When Al2BiP (space group I-42d, No. 122) is calculated with DD-r2SCANH with spin-orbit coupling, the excess of the least direct gap over the band gap by DD-r2SCANH is 0.00 eV. When Sc2BiSe (space group R-3m, No. 166) is calculated with r2SCAN, the volume is 23.6 Å³ per atom. When a (100)-oriented In2TeSe4 surface (space group I4/m, No. 87) is calculated with r2SCAN+rVV10, the surface energy is 0.36 J/m². We ran r2SCAN, against HSE06's band edges on interstitial F in Gd2S3-type Y2O3 (space group Pnma) and found that its defect's donor level, below the conduction-band bottom is 2.79 eV, its defect's deepest level, from the nearer band edge is 1.52 eV and its defect's acceptor level, above the valence-band top is 1.52 eV. We ran r2SCAN on ZrTiAg (space group I4mm, No. 107) and found that its bulk modulus is 113 GPa. We ran r2SCAN on Pt3Ge2 (space group Cmcm, No. 63) and found that its energy of the cheapest swap of two unlike atoms is 1.38 eV. When a (011)-oriented BaNdCuTe3 surface (space group Cmcm, No. 63) is calculated with r2SCAN, the surface energy is 0.36 J/m². When MnFeGa (space group P63/mmc) is calculated with r2SCAN, the density is 7.50 g/cm³, the cohesive energy is 3.68 eV/atom and the states at Fermi level is 0.218 per eV per atom. When MnVO4 (space group Cmcm, No. 63) is calculated with HSE06, the calculated band gap is 1.65 eV. We ran r2SCAN+rVV10 on Na2HfSi2O7 (space group P-1, No. 2) and found that its volume is 12.1 Å³ per atom. As measured, Na2HfSi2O7 (P-1) has a volume of 12.39 Å³/atom (293 K, diffraction). When the (111) surface of Ca2ZrO4 (space group Pbam) is calculated with HSE06, as a correction to r2SCAN, the electron affinity by HSE06 is 0.49 eV and the ionisation energy by HSE06 is 6.01 eV. We ran HSE06 on Hf15VO32 (space group Cm, No. 8) and found that its calculated band gap is 3.55 eV.